Calculated properties

Task: estimate the DFT-LDA result for substitutional In on the Pd site (InPd) in L12 FePd<sub>3</sub> (1 of 24 replaced).
Answer: DOS within ~0.4 eV of E<sub>F</sub> 1.145 states/eV per atom, spin polarisation in the vicinity of the Fermi level -58.83 %, M<sub>tot</sub> per cell 32.65 Bohr magnetons and highest spin moment of any atom 3.173 Bohr magnetons

Task: estimate the HSE result for substitutional Bi on the Mg site (BiMg) (6-fold site) in majindeite (Mg<sub>2</sub>Mo<sub>3</sub>O<sub>8</sub>) (1 of 4 replaced) (remark: doubtful: it includes the strain energy of another functional's geometry).
Answer: substitution energy E<sub>sub</sub> 4.63 eV

Q: What does HSE give for the (010) Al<sub>5</sub>As<sub>3</sub>Sb<sub>2</sub> surface (Imm2, no. 44) (10.4 Å thin film)?
A: The ionisation energy is 5.51 eV.

Task: estimate the r2SCAN+D3(BJ) result for TiMoS<sub>2</sub>Se<sub>2</sub> (P3m1, no. 156).
Answer: length of lattice vector a 3.313 Å and unit-cell edge length c 12.51 Å

Q: What does GGA-PBEsol give for a neutral Fr vacancy defect (VFr) in FrRb<sub>3</sub>Se<sub>2</sub> (P-4m2, no. 115) (24-atom supercell)?
A: The calculated largest eigenvalue gap in the neighborhood of the Fermi level is 1.639 eV and the calculated energy gap between occupied and unoccupied states is 0.000 eV.

Task: estimate the HSE result for S substituting for P in ZrIrP (Pnma) (1 in 8).
Answer: substitution energy E<sub>sub</sub> 1.64 eV

Task: estimate the HSE result for Al substituting for Si in IrPtSi4 (Fddd) (1 in 16).
Answer: DOS within ~0.4 eV of E<sub>F</sub> 0.203 states/eV per atom

Task: estimate the DFT-LDA result for substitutional Ni on the Al site (NiAl) in Zr<sub>2</sub>FeAl<sub>3</sub> (P6<sub>3</sub>/mmc, no. 194) (1 of 18 replaced) (remark: not the ground state).
Answer: DOS within ~0.4 eV of E<sub>F</sub> 0.902 states/eV per atom, M<sub>tot</sub> per cell 0.004 Bohr magnetons and highest spin moment of any atom 0.035 Bohr magnetons

Task: estimate the r²SCAN result for the (001) Ni<sub>5</sub>Si surface (Pmmn, no. 59) (9.8 Å thin film).
Answer: surface formation energy 2.53 J m-2

Task: estimate the rev-vdW-DF2 result for a neutral Ag-on-Te antisite (site 1 of 2) in La5AgTe8 (I-4) (28-atom cell).
Answer: calculated largest eigenvalue gap in the neighborhood of the Fermi level 0.765 eV and calculated energy gap between occupied and unoccupied states 0.000 eV

Measurements on Zr5Ga3 (D8_8 (Mn5Si3 type), P63/mcm) find a band gap of 0 eV (a metal, no gap).
Task: estimate the HSE result for Zr<sub>5</sub>Ga<sub>3</sub> (I4/mcm, no. 140).
Answer: calculated E<sub>gap</sub> 0.00 eV

Measurements on BaCu2SnSe4 (Ama2) find a band gap of 1.72 eV (powder).
Q: What does HSE give for BaCu2SnSe4 (Ama2)?
A: The calculated largest eigenvalue gap in the neighborhood of the Fermi level is 1.541 eV and the calculated energy gap between occupied and unoccupied states is 1.541 eV.

Q: What does HSE give for a neutral Br-on-Nb antisite in Fr2NbSeBr5 (I4mm) (36-atom cell, from the pure elements) (remark: doubtful: it includes the strain energy of another functional's geometry)?
A: The E<sub>form</sub> is 8.20 eV.

Q: What does r2SCAN+D3(BJ) give for substitutional In on the Al site (InAl) in Pd<sub>2</sub>Au<sub>2</sub>Al (I4/mmm, no. 139) (1 of 5 replaced)?
A: The DOS within ~0.4 eV of E<sub>F</sub> is 0.289 states/eV per atom.

Q: What does AM05 give for Pb6SbSnS8 (P1, No. 1) (two solute atoms far from each other)?
A: The calculated energy gap between occupied and unoccupied states is 0.000 eV.

Q: What does r2SCAN+D3(BJ)-ATM give for a neutral Mg vacancy defect (Va<sub>Mg</sub>) in Mg<sub>2</sub>VRh<sub>5</sub>B<sub>2</sub> (P4/mbm, no. 127) (40-atom supercell)?
A: The DOS within ~0.4 eV of E<sub>F</sub> is 0.359 states/eV per atom, the spin polarisation in the vicinity of the Fermi level is 16.75 %, the M<sub>tot</sub> per cell is 0.997 Bohr magnetons and the highest spin moment of any atom is 0.320 Bohr magnetons.

Q: What does HSE give for CdHgZnS<sub>3</sub> (P2<sub>1</sub>, no. 4)?
A: The minimum distance between any two atoms is 2.351 Å.

Task: estimate the GGA-PBEsol result for a (100)-cut slab of Ba<sub>2</sub>In<sub>3</sub>Bi<sub>2</sub> (about 12 Å thick, orientation given in the ordered crystal's axes, with arsenic in place of the outermost bismuth).
Answer: avg. NN distance r<sub>NN</sub> 3.122 Å, thickness between the outermost atoms 9.048 Å and shortest interatomic distance between a substituted site and the remainder of the film 2.960 Å

Q: What does r²SCAN give for the (100) CdHg<sub>2</sub>S<sub>3</sub> surface (Imm2, no. 44) (6.2 Å thin film)?
A: The ionisation energy is 5.86 eV.

Q: What does r²SCAN give for MgPtCu4 (F-43m)?
A: The length of lattice vector a is 6.795 Å.

Q: What does PET-MAD-S 1.6+D3(BJ) (machine-learned potential) give for ZrCl<sub>2</sub>Br<sub>2</sub> (P2/c, no. 13)?
A: The volume per atom is 30.1 Å³ per atom.

Task: estimate the HSE result for the (010) ScSbTe surface (Pnma, no. 62) (8.1 Å thin film) (remark: doubtful: it includes the strain energy of another functional's geometry).
Answer: surface formation energy 0.72 J m-2

Task: estimate the HSE result for the (100) surface of Ta6Nb (C2/m) (5.1 Å film).
Answer: DOS within ~0.2 eV of E<sub>F</sub> 0.856 states/eV per atom

Q: What does MS0 give for the (0001) surface of Cs2TaBr6 (P-3m1) (18.8 Å film)?
A: The surface formation energy is 0.04 J m-2.

Q: What does GGA-PBEsol give for substitutional Al on the Ga site (AlGa) (8-fold site) in La<sub>2</sub>YPt<sub>4</sub>Ga<sub>3</sub> (C222, no. 21) (1 of 9 replaced)?
A: The DOS within ~0.4 eV of E<sub>F</sub> is 0.662 states/eV per atom.

Q: What does SOGGA give for the (11-20) Hf<sub>2</sub>CSb surface (R-3m, no. 166) (10.1 Å thin film)?
A: The DOS within ~0.2 eV of E<sub>F</sub> is 0.558 states/eV per atom.

Q: What does MACE-MPA-0 (machine-learned potential) give for substitutional Ge on the Sn site (GeSn) (site 1 of 7) in Co<sub>2</sub>Sn<sub>13</sub> (P-1, no. 2) (1 of 26 replaced)?
A: The substitution energy E<sub>sub</sub> is -0.07 eV.

Q: What does DFT-LDA give for the (100) BeZnSe<sub>2</sub> surface (Pmn2<sub>1</sub>, no. 31) (9.5 Å thin film) (remark: doubtful: it includes the strain energy of another functional's geometry)?
A: The surface formation energy is 0.58 J m-2.

Q: What does WC give for a neutral Pd-on-Cu antisite defect (PdCu) in Pd<sub>5</sub>CuAs (P4/mmm, no. 123) (28-atom supercell)?
A: The DOS within ~0.4 eV of E<sub>F</sub> is 0.638 states/eV per atom.

Q: What does r²SCAN give for the (110) In<sub>2</sub>SbSe surface (P4/mmm, no. 123) (14.8 Å thin film)?
A: The avg. NN distance r<sub>NN</sub> is 2.892 Å, the extent of the slab's atomic coordinates along the surface normal is 12.46 Å and the minimum distance between any two atoms is 2.798 Å.

Task: estimate the GGA-PBEsol result for a neutral S vacancy (next to 1 Cr and 2 Ta) in Ta2CrS6 (C2/m) (36-atom cell).
Answer: DOS within ~0.4 eV of E<sub>F</sub> 0.283 states/eV per atom, spin polarisation in the vicinity of the Fermi level -32.37 %, M<sub>tot</sub> per cell 8.308 Bohr magnetons and highest spin moment of any atom 2.965 Bohr magnetons

Task: estimate the r²SCAN result for the (101) Mg<sub>5</sub>Cu<sub>4</sub>Zn surface (P4/mmm, no. 123) (9.2 Å thin film).
Answer: calculated E<sub>gap</sub> 0.00 eV